Simulation summary

Fe (iron) (space group Fm-3m); GGA-PBEsol (remark: doubtful); bulk elastic modulus 320 GPa [experiment: Fe (α, Im-3m): bulk modulus 172 GPa (293 K)]
cubic lithium iodide, -0.75% biaxial strain parallel to (001); mBJ (remark: doubtful); electron band mass 0.56 m_0
Zn₂MgO₃ (space group I-4m2), +4.5% strain along the [001] axis, no transverse cell relaxation; GLLB-SC; electron band mass 0.31 m_0
cubic boron nitride, +1% biaxial strain parallel to (001); MACE-MPA-0 (machine-learned potential); strain-induced change in total energy 2.916 meV/atom; ⟨σ_∥⟩ (tension positive) 7.904 GPa
Cu₂NbTi (space group Pmmm); GGA-PBEsol; enthalpy of formation 0.00 eV atom⁻¹
Cu₂SnSb (space group P-6m2); PET-OMat-S (machine-learned potential) (remark: without LO-TO splitting); highest-frequency Γ mode without LO–TO splitting 217 cm⁻¹
In₂Pt (space group Fm-3m); PET-OMAD-S (machine-learned potential); polycrystalline longitudinal sound velocity 3.509 km s⁻¹; transverse elastic wave velocity in the polycrystal 1.565 km s⁻¹; elastic-constant Debye temperature T_D 188.8 K
zinc-blende gallium phosphide, 4 GPa; B3LYP; computed band gap 2.80 eV [experiment: GaP (zincblende, F-43m) at ambient pressure: band gap 2.25 eV (300 K)]
fluorite-type LuH2 (space group Fm-3m); PET-OMAD-S (machine-learned potential); polycrystalline longitudinal sound velocity 5.008 km s⁻¹; transverse elastic wave velocity in the polycrystal 3.205 km s⁻¹; elastic-constant Debye temperature T_D 482.8 K [experiment: Debye temperature 361 K]
rock-salt barium sulfide, 1.5 GPa; GGA-PBEsol; static k value 13.9 [experiment: BaS (Fm-3m) at ambient pressure: static permittivity 11.3]
rock-salt NaF (space group Fm-3m); GGA-PBE; V/N 13.1 A^3/atom [experiment: volume 12.44 Å³/atom (303 K, diffraction)]
hexagonal close-packed osmium, +1.6% (0001) biaxial strain, out-of-plane dimension fixed; optB86b-vdW; basal-plane resistivity scaling figure of merit (ρ_0λ) 6.653 10⁻¹⁶ Ω m²; ρ_0λ along c 4.421 10⁻¹⁶ Ω m²; strain-induced change in total energy 21.60 meV/atom; ⟨σ_∥⟩ (tension positive) 14.42 GPa